DFT results

SevenNet-l3i5 (machine-learned potential) gives TiRuAl₄ (Cmmm) a lowest optical phonon frequency at Γ (imaginary shown as negative) of 78.32 cm^-1.

DFT-LDA predicts that K₂BeO₂ (I4/mmm) has a hole effective mass (harmonic mean over directions) of 2.131 m₀.

optB86b-vdW gives D019 Fe₃Ga ((101̄0) in-plane biaxial strain of +1.6%) a near-Fermi-level density of states (DOS, window half-width ≈ 0.2 eV) of 0.750 states/eV per atom, a spin polarization near the Fermi level of -3.64 % and a largest local spin magnetic moment μ_spin of 2.200 μ_B. When unstrained Fe3Ga (Fm-3m) is measured, the ordered moment is 2.5 μB (for Fe).

HSE06+D3 predicts that CS14 (R-3m) (at 1.5 GPa) has a calculated E_g of 3.50 eV.